Cr4Mo3 [C2/m], +2.25% biaxial strain in the (001) plane by r²SCAN → calculated band gap 0.00 eV
FePd8 [I4/mmm] by SevenNet-0 (machine-learned potential) → lowest optical phonon at the zone centre (negative if imaginary) 79.34 cm⁻¹
RhAu4 [Immm] by PBEsol → density of states within about 0.2 eV of the Fermi level 0.803 states/eV per atom, shear modulus (Hill average) 40.60 GPa, Young's modulus (Hill average) 113.8 GPa, Poisson's ratio (Hill average) 0.402, longitudinal speed of sound in a polycrystal 3.688 km/s, transverse speed of sound in a polycrystal 1.494 km/s
C5H8Cl8Ta2O5 [#14] by r2SCAN+D3(BJ)-ATM → energy of formation -1.10 eV/atom
C10H8N2S [#2], under 3 GPa by r2SCAN+D3(BJ)-ATM → mean electron mass 2.34 m_e
AlCuTe2 [#122], uniaxial [100] strain of -0.8% by PBEsol → calculated band gap 1.16 eV; vs experimental value: unstrained AlCuTe2 (I-42d): band gap 2.06 eV
Ga2BPAs2 [Imm2], +2% biaxial strain in the (001) plane by HSE06 → volume 19.0 Å³/atom
Se [#67], under 6 GPa by r2SCAN+rVV10 → volume 21.7 Å³/atom; vs experimental value: Se (P21/c) at ambient pressure: volume 28.47 Å³/atom (173 K, diffraction)
C2H8CdN2O4Te2 [#14], under 8 GPa by r²SCAN → hole mass (harmonic mean over directions) 1.367 m_e
CTe2 [Pbcn], at 0.5 GPa by GLLB-SC (remark: doubtful) → mean electron mass 0.63 m_e
KVN2 [Fd-3m] by HSE06 → density 2.869 g/cm³, mean distance to the nearest neighbour 2.175 Å, lattice constant a 8.176 Å, mean distance from the K site to its 20 nearest neighbours 3.450 Å
VWO4 [Pmc21] by r2SCAN+rVV10 → net moment 0.34 μB/atom